Computed values

With vdW-DF-cx, we obtain for ScNiBi2 in P4/nmm (at 2 GPa) a calculated band gap of 0.00 eV. Calculations on SbAs in Pmma (Pmma order with 33% unlike pairs) with LDA yield a calculated band gap of 0.00 eV. In experiments on SbAs (R3m), the band gap is 0 eV (metallic, no gap).